Simulation summary

GGA-PBE gives PtCuAl4(100) [I422, no. 97] (9.2 Å thick layer) a work function Φ of 4.2 eV. GGA-PBE predicts that Sr2N(11-20) [R-3m, no. 166] (9.5 Å thick layer) has a work function Φ of 2.2 eV. revPBE gives the (110) surface of half-Heusler NbRuSb [F-43m] (4.4 Å film) a work function Φ of 3.8 eV. GGA-PBEsol gives the (010) surface of Zr3CN2 [Immm] (9.3 Å film) a work function Φ of 2.6 eV. DFT-LDA predicts that an ultrathin sheet of HfSnSe3Te [Cm, no. 8] (1L) (remark: doubtful) has a work function Φ of 5.7 eV. r²SCAN predicts that CrNbC2(11-20) [P-6m2, no. 187] (7.3 Å thick layer) (remark: doubtful) has a work function Φ of 3.9 eV. r²SCAN gives a (110) slab of LaAlGe (about 8 Å thick, with tin in place of the outermost aluminum) a work function Φ of 3.7 eV. DFT-LDA predicts that an ultrathin sheet of SnMoS4 [Pmmn, no. 59] (1L) has a work function Φ of 6.1 eV. GGA-PBE predicts that CoPd(100) [C2/m, no. 12] (13.1 Å thick layer) has a work function Φ of 4.9 eV. DFT-LDA predicts that HfZrN2(110) [P4/mmm, no. 123] (9.1 Å thick layer) has a work function Φ of 2.3 eV. PBE+D3(BJ)+SOC predicts that LiAuO(100) [I4/mmm, no. 139] (9.2 Å thick layer) has a work function Φ of 5.9 eV. r²SCAN gives VReSi4(100) [C2/m, no. 12] (11.5 Å thick layer) a work function Φ of 4.6 eV. GGA-PBE gives CoNi2Si6(100) [I4/mmm, no. 139] (3.8 Å thick layer) a work function Φ of 4.5 eV. GGA-PBEsol predicts that orthorhombic IrSi(001) (9.4 Å thick layer) has a work function Φ of 4.8 eV. As measured, IrSi (Pnma) has a work function of 5.08 eV (photoemission in UHV). GGA-PBEsol predicts that InAlNSb(11-20) [P3m1, no. 156] (5.8 Å thick layer) has a work function Φ of 4.8 eV. r2SCAN+rVV10 predicts that B20 NiSi(001) (8.9 Å thick layer) has a work function Φ of 4.9 eV. Experiment gives NiSi (Pnma) a work function of 4.82 eV.